DFT results

At the r2SCAN+rVV10 on r2SCAN geometries level, an extra La atom in amorphous La2O3 (charge +3, Fermi level at mid-gap, mean over cells' lowest sites) (remark: not checked against measurements; a learned potential made the glass; the glass settled further in some cells) shows an E_sol (ref. bulk La) of -5.74 eV and a solution energy relative to a free lanthanum atom of -9.96 eV.
At the transition-state theory on rev-vdW-DF2//r2SCAN+rVV10 level, the reaction O-H* + HfCpCl3 → O-HfCl3* + CpH (HfCpCl3 = trichloro(cyclopentadienyl)hafnium) at a full inhibitor layer of bis(dimethylamino)dimethylsilane (bound by SiMe2(NMe2)2 + H* → SiC4H12N* + C2H7N; 1.7 per nm²), less one molecule per cell, on amorphous HfO2 with 6.7 OH per nm² (1.19 nm² cell, gas at 10 Pa) (remark: not checked against measurements; a higher saddle may lie on the way; an unconfirmed saddle; includes a rearrangement of the surface; one patch of a glass that a learned potential made; other bonds change too; with estimated vibrations) shows a log10 of the site-normalised net rate (s⁻¹) at 150 °C, parallel reactions not considered of 2.7, a log10 of the site-normalised net rate (s⁻¹) at 250 °C, parallel reactions not considered of 1.6 and a log10 of the site-normalised net rate (s⁻¹) at 350 °C, parallel reactions not considered of 0.9.
According to DLPNO-CCSD(T)/CBS//B3LYP-D4 plus ωB97M-V/SMD solvation, the solution-phase reaction Si(CH3)(OSiH3)3 + NH3 → Si(CH3)(NH2)(OSiH3)2 + SiH3(OH) (solvent: water) (1 M undissociated species in pure water, implicit solvent only) (remark: checked against only a few measurements) has a free-energy change ΔG from reactants to products at 25 °C of 56.8 kJ mol⁻¹.
At the LAK on r2SCAN geometries level, a Zn atom (bonded to 4 O at 1.93 to 2.01 Å) in amorphous In-Ga-Zn oxide (In:Ga:Zn = 3:1:1) (defect-free, quenched sample 2) (remark: such values missed their lab check; a learned potential made the glass) shows a ⁶⁷Zn quadrupole coupling constant (C_Q) of 22.2 MHz.
According to DFT-LDA, rutile TiO2 ((100) film strained 50% of the way to the lattice of MoO2, space group Pnnm, the ideal rutile cell's axes, single domain at 0 K and fixed strain) (remark: the same calculation in r2SCAN+rVV10 missed its lab check; undoped rutile TiO2 comes out much too soft) has a large-signal out-of-plane permittivity over ±1 MV/cm of 126, an induced out-of-plane polarisation at a field of 1 MV/cm of 11.07 μC/cm2 and an energy-storage density W at 1 MV/cm normal to the film of 5.38 J/cm³.
According to optB88-vdW//rev-vdW-DF2, the reaction cyclo[CH(SiI3)CHCHCHCH]* → (Cp)* + SiI3* on Si-terminated C49-TiSi2(021) (axes a < c < b) (remark: the same calculation in rev-vdW-DF2 missed its lab check) has an activation energy from the adsorbed reactant of 0.99 eV and an energy of the activated complex relative to the reactant in the gas phase of -0.43 eV.
According to GGA-PBEsol, a random distribution of interstitial carbon in NiAl (Pm-3m, cubic) (6.1 for every 100 sites of the host lattice, starting from the site picked by a density functional theory search) (remark: the interstitials may not be on their most stable site; many interstitials left their starting site; a cell changed shape, which a film might not allow; not fully relaxed) has a typical spacing from one carbon atom to the closest other carbon atom of 3.15 angstrom, a typical interatomic distance from carbon to the closest aluminum atom of 1.93 angstrom, a typical interatomic distance from carbon to the closest nickel atom of 1.93 angstrom, a typical spacing from one aluminum atom to the closest other aluminum atom of 2.75 angstrom, a typical interatomic distance from aluminum to the closest nickel atom of 2.43 angstrom and a typical spacing from one nickel atom to the closest other nickel atom of 2.72 angstrom.
At the HSE06 on r2SCAN+rVV10 geometries level, polar orthorhombic (Pca21) HfO2 with Nb on 12.5% of the cation sites and N on 6.25% of the anion sites (fully relaxed, one Hf28Nb4O60N4 SQS, uniform switching through the tetragonal P4_2/nmc structure) (remark: not checked against measurements; the tetragonal structure is distorted) shows a polarization reversal barrier of 68.0 meV per formula unit.
At the rev-vdW-DF2 level, adsorbed Si(CH3)3(OC(CF3)(CHC(CF3)(O))) on copper (111) (remark: this method missed its lab check) shows an adsorption energy (negative values indicate binding) of -0.79 eV and a formation energy, gas references CH4, SiH4, H2O, HF and H2 of 9.11 eV.
According to rev-vdW-DF2, AlB2-type TiB2 (P6/mmm, hexagonal) has a volume of 8.5 Å3/atom. In the lab, it shows a volume of 8.55 Å³/atom (diffraction).
According to r2SCAN-D4//ωB97X-D3(BJ), the gas-phase dissociative electron attachment e⁻ + ZrCl3(NEt2) → ZrCl3⁻ + NEt2 (remark: not checked against measurements; a ground state's spin is unsure) has a minimum energy thermochemically required for the reaction at 0 K of 2.41 eV.
According to HSE, the point defect N_O in rutile SnO2 (charge 0, spin 1/2, about C2v symmetry, nucleus: Sn with 6 O at 2.04 to 2.07 Å, 4.7 Å from the atom with the most spin) (remark: the isotropic part lacks core polarization) has an a_iso(¹¹⁹Sn) of 22.8 MHz and an anisotropic part (A∥ − a)/2 of the ¹¹⁹Sn hyperfine interaction of 0.62 MHz.
According to r²SCAN, an O atom (bonded to 2 Ga and 2 Zn at 1.87 to 2.03 Å) in a-In–Ga–Zn–O with cation ratio In:Ga:Zn = 1:1:2 (defect-free, melt-quenched sample 1) (remark: such values missed their lab check; a learned potential made the glass) has a C_Q (e²qQ/h) of ¹⁷O of 3.37 MHz and a quadrupolar asymmetry parameter ηQ of 0.80.
At the r²SCAN level, a Si vacancy near the SiO2/Si(001) interface (model 3) (4.8 Å into the Si from interface 2, at a site bonded to 4 Si) (remark: one site in one model; a nearby site is lower; a lower state of another sort isn't counted; the defect moves or rebonds away from this site; the carrier is trapped on other atoms nearby; not converged with the cell's size; the same calculation in HSE06 missed its lab check) shows a defect effective U parameter centered on charge state -1 of 0.87 eV.
At the r2SCAN+rVV10 level, initially bare Si0.5Ge0.5(100), with buckled dimers (p(2×2)), after adsorbing 3.3 HCl per nm² (in-plane supercell area: 1.23 nm2) (remark: from a provisional projection; one random arrangement of the alloy) shows a Cl-Si ICOHP (avg.), added Cl attached to 1 Si of -7.03 eV and an ICOBI-derived mean bond order of Cl–Si bonds formed by added Cl having 1 Si in the first coordination shell of 0.89.
According to PBEsol + Landauer transport, the interstitially C-doped (011) twin boundary in MnP-type NiSi (3.01 solute atoms/nm²) (remark: the same calculation in r2SCAN missed its lab check on pure metals' clean boundaries; may not be converged) has an increase in resistance-area product over the clean boundary of 0.020 fΩ m², a RA product of 1.80 fΩ m², an average reflection probability R of 50.7 % and a Landauer conductance per unit area of 0.2812 ×10¹⁵ S/m².
According to LAK on r2SCAN geometries, an O atom (bonded to 3 In and 1 Zn at 1.96 to 2.18 Å) in a-In–Ga–Zn–O with cation ratio In:Ga:Zn = 3:1:2 (defect-free, melt-quenched sample 1) (remark: such values missed their lab check; a learned potential made the glass) has a C_Q (e²qQ/h) of ¹⁷O of 3.00 MHz.
According to LAK + Boltzmann transport with a constant mean free path, ReCoB (Pnma, orthorhombic) (after r2SCAN structural relaxation, unit cell with b < a < c) (remark: the same calculation in r2SCAN missed its lab check; a component's sign depends on the scattering that is assumed; so anisotropic that a polycrystal's value can lie far from the mean) has an ordinary Hall coefficient for B ∥ a and ωcτ ≪ 1 at 295 K (RH < 0 for electrons) of -1.40 ×10⁻¹⁰ m³/C, an ordinary low-field Hall coefficient RH for B ∥ b at 295 K (negative for electrons) of -4.99 ×10⁻¹⁰ m³/C, a normal Hall coefficient at 295 K in a weak magnetic field parallel to c (negative for n-type conduction) of 1.26 ×10⁻¹⁰ m³/C and a direction-averaged ordinary low-field Hall coefficient RH at 295 K (negative for electrons) of -1.71 ×10⁻¹⁰ m³/C.
At the HISS level, the point defect Rh_Si in β-Si3N4 (P63/m, hexagonal) (net spin moment: 1 μB for charge -2, 0 μB for charge -3, metastable defect configuration for charge -2) (remark: one charge is never the lowest (negative U); the spin is unsure; a lower electronic state was found; the carrier changes its orbital on the way; one vibration describes it poorly; such barriers missed their lab check, and real ones can be far lower) shows a classical barrier for electron capture at charge state -2 (configuration-coordinate diagram) of 0.04 eV, an Eb (Marcus), electron capture, q = -2 of 0.01 eV and a Marcus barrier height for hole trapping at the defect with charge -3 of 2.14 eV.
According to r2SCAN ΔSCF on r2SCAN+rVV10 geometries, a C atom (in C4F5; bonded to 2 F and C, and to C of the surface) of reacted hexafluorobutadiene (split into C5H3F5 (with CH3 from the slab, with no bond to the surface) and F (on Si)) on CH3-terminated amorphous SiO2 (4.1 Si-CH3 nm⁻²) (adsorbed at an areal density of 0.69/nm²) (remark: not checked against measurements; one small patch, and a learned potential made the glass; other products may be lower) has a C 1s core-level shift (CLS) from the line of C with bonds to 2 F and to C in gas-phase C4F6 of -0.39 eV, an initial-state C 1s CLS vs. C with 2 F and one C as nearest neighbors in C4F6 vapor of -0.20 eV and a ΔBE_final-state(C 1s) vs. C bonded to 2 F and C in C4F6(g) of -0.19 eV.
At the B2GP-PLYP-D3(BJ)//ωB97X-D3(BJ) level, the gas-phase dissociative electron attachment e⁻ + Se(SiH3)2 → Se(SiH3)⁻ + SiH3 (remark: not checked against measurements) shows a minimum energy thermochemically required for the reaction at 0 K of 0.67 eV.
According to ωB97X-D3(BJ), gaseous RhF5I (remark: spin-contaminated; a ground state's spin is unsure) has an electric dipole moment of 6.47 D.
According to ωB97M-V//ωB97X-D3(BJ), gaseous WCp (name: (cyclopentadienyl)tungsten) (remark: not checked against measurements; a ground state's spin is unsure; a structure keeps a stray imaginary mode) has a vertical IP of 6.05 eV, a vertical electron affinity of 0.75 eV and an electron affinity (adiabatic) of 0.80 eV.
At the RPBE//r2SCAN+rVV10 level, the reaction 1/2 H2(g) → H(surface) on bixbyite In2O3(111) slab with 20.3 H adatoms per nm² on its originally bare surface (in-plane supercell area: 1.78 nm2) (remark: not checked against measurements; a rebuilt layer, which a real surface needn't reach; electrons probably enter the slab's conduction band, so it's sensitive to the cell and method) shows a mean energy change of the reaction on going from zero to this coverage of 0.02 eV and a ΔEr averaged over the coverage interval starting at 13.5 nm⁻² and ending at this coverage of 0.19 eV.
According to HSE, polar orthorhombic ZrO2 with Ge substituting for 6.25% of the cations (cell and ions relaxed to zero stress, single Zr30Ge2O64 SQS cell) (remark: not checked against measurements) has a mean electronic dielectric constant of 4.63.
According to HSE06 on r2SCAN geometries, an In atom (bonded to 5 O; 2.07 Å from the defect) at an O vacancy holding one H (charge +1; as H on metal; the missing O was bonded to 3 In and 1 Zn; nearest metals Zn at 1.6 Å, In at 2.1 Å, In at 2.6 Å, Zn at 3.0 Å and In at 3.0 Å) in amorphous In-Ga-Zn oxide (In:Ga:Zn = 5:1:3) (remark: such values missed their lab check, which had only other elements; a learned potential made the glass; the sign means little, as η is near 1) has a C_Q(¹¹⁵In) of -196 MHz.
According to DLPNO-CCSD(T)/CBS//B3LYP-D4 plus ωB97M-V/SMD solvation with no outer waters, Zn(HO2)2(H2O)3(aq) + HO2⁻ = Zn(HO2)3(H2O)2⁻ + H2O (ligand, in any protonation state: peroxide) (remark: the same calculation in ωB97M-V/SMD missed its lab check; the method's mean absolute error on like measurements is 9.5 log units) has a log10 K_assoc at T = 25 °C of 7.9.
At the PBEsol on rescaled r2SCAN geometries level, a free-standing (110) slab, 1.12 nm thick, of Mo (Im-3m, cubic) (5-layer slab) (remark: this method missed its lab check on elements' work functions) shows a workfunction ϕ of 4.60 eV.
According to r2SCAN+rVV10, the etch step *Mg + *OH + HF(g) → *Mg-F + H2O(g) (HF turning OH into H2O; once the site has reacted with 1 HF) on unpassivated MgO(100) surface (lateral cell size: 1.41 nm²) has a new Mg-F bond length in the product of 2.04 angstrom.
At the harmonic transition-state theory on optB88-vdW//rev-vdW-DF2 level, the reaction Rh(EtCp)* → Rh* + (EtCp)* on Rh(211) (remark: the same calculation in rev-vdW-DF2 missed its lab check on barriers; an earlier saddle may be higher) shows a log10(k1/s⁻¹), forward step, T = 200 °C of 7.0, a log10(k1/s⁻¹), forward step, T = 300 °C of 8.0, a log10(k1/s⁻¹), forward step, T = 400 °C of 8.7 and a log10 kb (s⁻¹ per site, unit coverages) at 300 °C of 8.9.
According to PBE0-D3(BJ)/SMD//B3LYP-D4 with no outer waters and a literature proton hydration energy, the reaction [Se(OH)3]⁺(aq) ⇌ [SeO(OH)2](aq) + H⁺(aq) (remark: the same calculation in ωB97M-V/SMD missed its lab check; the method's mean absolute error on like measurements is 4.1 log units) has an acid dissociation constant (pKa) at 25 °C of -7.0.
According to r2SCAN+rVV10 with HSE06 band edges + a hydrogenic model with r2SCAN's band mass, B on Sn's site in α-SnO (P4/nmm) (remark: an unsure finite-size correction; this method missed its lab check) has an E(1+/0) - E_VBM of 0.26 eV and an E_CBM - E(1+/0) of 0.01 eV.